Calculated properties

Crystal & Space group & System & Theory & Remark & Result & observed \\
\hline
Mg₁₂Ag₂AlGa & Cmmm & biaxially strained by -1% in the (001) plane & mBEEF & - & density of states within about 0.4 eV of the Fermi energy 0.364 states/eV per atom & - \\
Ca₄FeNi₂C₅ & C2/m & biaxially strained by -3% in the (001) plane & PBEsol & not the ground state & density of states within about 0.4 eV of the Fermi energy 0.463 states/eV per atom; spin polarization near the Fermi level -42.45 %; maximum spin magnetic moment on a single atom 1.240 μB; half-trace of the in-plane stress tensor (compression negative) -3.614 GPa & - \\
SrSe₂ & Pnma & - & PBEsol+D3 & doubtful: the k-mesh, or the interpolation on it, may be too coarse & density of states within about 0.4 eV of the Fermi energy 0.061 states/eV per atom & - \\
C₁₂H₁₂Br₄CuN₂ & P1̄ & +1.6% biaxial strain parallel to (100), zero out-of-plane strain & LDA & doubtful: a missing or small moment may come from starting with too little spin, or none & density of states within about 0.4 eV of the Fermi energy 0.104 states/eV per atom & - \\
PdPtNi₂Si₄ & P1 & ordering with P1 symmetry, 33% of pairs unlike & PBEsol & - & density of states within about 0.4 eV of the Fermi energy 0.304 states/eV per atom; E − E(Pm ordering) -1.311 meV atom⁻¹ & - \\
RbLi₂CrO₄ & I4̄2m & spin-restricted & vdW-DF-cx & - & density of states within about 0.4 eV of the Fermi energy 0.659 states/eV per atom & - \\
Ti3IrNi3Si5 & R3m & - & TM & - & density of states within about 0.4 eV of the Fermi energy 0.487 states/eV per atom & - \\
Ga2Al4N3As3 & Cm & +2% uniaxial strain along [010] & mBEEF & - & density of states within about 0.4 eV of the Fermi energy 0.062 states/eV per atom & - \\
ZrPt₂In & P4₂/mmc & - & MVS & - & density of states within about 0.4 eV of the Fermi energy 0.624 states/eV per atom & - \\
Ge10Sn3SiC2 & Cm & +3.6% uniaxial strain along [010] & WC & - & density of states within about 0.4 eV of the Fermi energy 0.183 states/eV per atom & - \\
Pd₅Ag₂Cu₂Sn₃ & Imm2 & - & HISS & - & density of states within about 0.4 eV of the Fermi energy 0.276 states/eV per atom & - \\
TiMoCo₈Al₂ & P3m1 & - & PBEsol & - & density of states within about 0.4 eV of the Fermi energy 1.302 states/eV per atom; spin polarization near the Fermi level -8.01 %; Voigt–Reuss–Hill shear modulus 88.54 GPa; isotropic Young's modulus in the Voigt–Reuss–Hill (VRH) scheme 235.1 GPa; single-crystal elastic constant C11 386.3 GPa; single-crystal elastic constant C12 166.3 GPa & - \\
CdGd₃O & R3̄m & - & PBEsol & - & density of states within about 0.4 eV of the Fermi energy 1.147 states/eV per atom; Voigt–Reuss–Hill shear modulus 47.78 GPa; isotropic Young's modulus in the Voigt–Reuss–Hill (VRH) scheme 119.5 GPa; single-crystal elastic constant C11 141.4 GPa; single-crystal elastic constant C12 48.12 GPa; single-crystal elastic constant C13 50.61 GPa & - \\
Mo₂TiCrN₄ & Imma & lattice fixed to that of Hf₂TiCrN₄ & r2SCAN & - & density of states within about 0.4 eV of the Fermi energy 0.549 states/eV per atom; spin polarization near the Fermi level 19.63 %; maximum spin magnetic moment on a single atom 2.945 μB & - \\
Mo₄Au₃O₁₂ & Im3̄ & - & PBEsol & - & density of states within about 0.4 eV of the Fermi energy 0.313 states/eV per atom & - \\
AgAu₃O₄ & P1̄ & ordering with P1̄ symmetry, 57% of pairs unlike & r2SCAN & - & density of states within about 0.4 eV of the Fermi energy 0.365 states/eV per atom; ΔE relative to the P1̄ ordered structure (46% unlike pairs) 3.362 meV atom⁻¹ & - \\
NiGe4 & P3121 & +1% biaxial strain in the (0001) plane & WC & - & density of states within about 0.4 eV of the Fermi energy 0.381 states/eV per atom & - \\
CuSn₂O₃ & P4mm & -0.75% axial strain in the [110] direction & LDA & - & density of states within about 0.4 eV of the Fermi energy 0.316 states/eV per atom & - \\
columbium carbide & Immm & lattice fixed to that of NbB & r2SCAN & - & density of states within about 0.4 eV of the Fermi energy 0.387 states/eV per atom; Voigt–Reuss–Hill shear modulus 208.6 GPa; isotropic Young's modulus in the Voigt–Reuss–Hill (VRH) scheme 503.5 GPa; ν (Hill average) 0.207; polycrystalline longitudinal elastic wave velocity vl 8.609 km/s; transverse sound velocity vt of the polycrystalline aggregate 5.234 km/s & unstrained NbC (Fm-3m): shear modulus 198 GPa (room-temperature experiment of Brown et al. 1966), Young's modulus 580 GPa, Poisson's ratio 0.22 (298 K) \\
ZrGa12 & Fm-3m & - & PBEsol & - & density of states within about 0.4 eV of the Fermi energy 0.459 states/eV per atom; single-crystal elastic constant C11 56.14 GPa; single-crystal elastic constant C12 58.00 GPa; single-crystal elastic constant C44 35.28 GPa & - \\
Ni4Au2CuAgPb8 & C2/m & at 3 GPa & r2SCAN & - & density of states within about 0.4 eV of the Fermi energy 0.512 states/eV per atom & - \\
neptunium disilicide & C2/c & biaxially strained by +2% in the (010) plane & PBEsol & - & density of states within about 0.4 eV of the Fermi energy 1.871 states/eV per atom; maximum spin magnetic moment on a single atom 3.356 μB; E_strained − E_unstrained 12.48 meV atom⁻¹; half-trace of the in-plane stress tensor (compression negative) 5.456 GPa & - \\
Nb₂WReTe₈ & Pmm2 & - & LDA & - & density of states within about 0.4 eV of the Fermi energy 0.580 states/eV per atom & - \\
americium & I4/mmm & - & PBEsol+SOC & - & density of states within about 0.4 eV of the Fermi energy 2.382 states/eV per atom; maximum spin magnetic moment on a single atom 5.663 μB; largest orbital moment magnitude on any atom 0.627 μB & - \\